We ran DFT-HSE06 on Ba$_2$TeI$_2$ (space group R$\bar{3}$m) and found that its computed smallest direct gap is 3.736 eV.

When Fr$_2$Na$_3$Cl$_5$ (space group C2/m) is calculated with DFT-r2SCAN, the computed smallest direct gap is 5.071 eV.

We ran DFT-HSE06 on SrZrSi$_2$O$_7$ (space group C2) (+2% biaxial strain in the (001) plane) and found that its computed smallest direct gap is 6.298 eV.

We ran DSH on Rb$_2$Li$_2$ThO$_4$ (space group C2/m) (+2.25% biaxial strain in the (010) plane, other dimensions held) and found that its computed smallest direct gap is 6.631 eV.

When ordered Ge$_{0.125}$Si$_{0.875}$ (space group P3m1) (-1.5% biaxial strain in the (10-10) plane, other dimensions held) is calculated with DFT-PBEsol (remark: doubtful: the gap is so narrow that the bands may be crossed or inverted), the computed smallest direct gap is 0.702 eV.

We ran HSEsol on BaCu$_2$P$_4$ (space group Fddd) and found that its computed smallest direct gap is 1.093 eV.

Experimentally, unstrained ZnSnAs2 (chalcopyrite, I-42d) has a band gap of 0.73 eV (at Γ). We ran DFT (LDA) on chalcopyrite zinc tin diarsenide (-0.5% biaxial strain in the (001) plane) (remark: doubtful: the gap is so narrow that the bands may be crossed or inverted) and found that its computed smallest direct gap is 0.062 eV.

When CsPbBr3 (space group R-3c) (-3% biaxial strain in the (0001) plane) is calculated with evGW0@r²SCAN, the computed smallest direct gap is 3.120 eV.

We ran rSCAN on RbAu$_3$Si (space group R3m) (+1% biaxial strain in the (11-20) plane) and found that its computed smallest direct gap is 0.299 eV.

We ran r²SCAN+rVV10 on Mg2V2O7 (space group P-1) and found that its computed smallest direct gap is 3.090 eV.

When BaF2 (Fm-3m) is measured, the smallest direct gap is 11.0 eV (far-UV reflectance). When barium difluoride (space group P6$_3$/mmc) is calculated with DFT-HSE06, the computed smallest direct gap is 8.171 eV.

We ran DFT-r2SCAN on CaTlSeBr (space group R3m) and found that its computed smallest direct gap is 3.016 eV.

When SrGa$_2$Se$_2$Te$_2$ (space group Cccm) is calculated with DFT-HSE06, the computed smallest direct gap is 1.921 eV, the hole mass (harmonic mean over directions) is 0.589 m_e, the shear modulus (Hill average) is 15.67 GPa, the Young's modulus (Hill average) is 39.52 GPa, the Poisson's ratio (Hill average) is 0.261 and the longitudinal speed of sound in a polycrystal is 3.131 km/s.

When Sr$_5$Sb$_2$OTe (space group P4/mmm) is calculated with DFT (LDA), the computed smallest direct gap is 0.680 eV.

We ran optB88-vdW on PNO2F6 (space group C2/m) and found that its computed smallest direct gap is 3.093 eV.

We ran LC-ωPBE on BaSrBiTaO$_6$ (space group Cm) and found that its computed smallest direct gap is 8.712 eV.

When KZnSb (space group P63/mmc) is calculated with DFT-PBEsol, the computed smallest direct gap is 0.641 eV.

When Ag2WS4 (space group I-42m) (on the lattice of Ag2WSe4) is calculated with DFT-HSE06, the computed smallest direct gap is 2.510 eV.

When barium aluminum niobate (space group Fm$\bar{3}$m) (-2.4% uniaxial strain along [111]) is calculated with DSH, the computed smallest direct gap is 5.466 eV.

When Sr2HfO4 (space group Pbam) is calculated with RS-DDH+SOC, the computed smallest direct gap is 5.884 eV.

When LaH$_2$Br (space group R$\bar{3}$m) (at 3 GPa) is calculated with DFT (LDA), the computed smallest direct gap is 2.637 eV.

When Be3Mg3S5Te (space group P3m1) is calculated with DFT-HSE06, the computed smallest direct gap is 2.684 eV and the hole mass (harmonic mean over directions) is 0.376 m_e.

When SrCaMgSe$_3$ (space group C2/c) is calculated with GW (G0W0 from r²SCAN), the computed smallest direct gap is 3.761 eV.

Measurements on unstrained Sr2GeSe4 (Ama2) find a band gap of 2.0 eV (optical). When γ-Sr$_2$GeSe$_4$ (-2.25% biaxial strain in the (001) plane) is calculated with DFT-HSE06, the computed smallest direct gap is 2.596 eV.

We ran r²SCAN+D3(BJ) on K2NaH2F (space group Cm) and found that its computed smallest direct gap is 3.986 eV.

In experiments on unstrained Ga2O3 (α (corundum), R-3c), the smallest direct gap is 5.3 eV. When alpha-Ga2O3 (space group R-3c) (+3% biaxial strain in the (10-10) plane) is calculated with DFT-r2SCAN, the computed smallest direct gap is 3.129 eV.

When BeZnTe2 (space group Pmn21) (+2.4% uniaxial strain along [001]) is calculated with vdW-DF2, the computed smallest direct gap is 1.421 eV.

When hafnon (hafnium(IV) silicate) is calculated with DFT-r2SCAN, the computed smallest direct gap is 6.406 eV.

When InAlPAs (space group Pmm2) (on the lattice of InGaPAs) is calculated with revTPSS, the computed smallest direct gap is 1.021 eV.

We ran DFT-HSE06 on In6PSb5 (space group C222) (+2.25% shear strain between [100] and [010]) and found that its computed smallest direct gap is 0.236 eV.

When Pb$_4$SSe$_2$Te (space group Cmmm) is calculated with DFT-HSE06, the computed smallest direct gap is 0.713 eV.

We ran RS-DDH on ordered AlAs$_{0.25}$Sb$_{0.75}$ (space group P$\bar{4}$m2) and found that its computed smallest direct gap is 1.397 eV.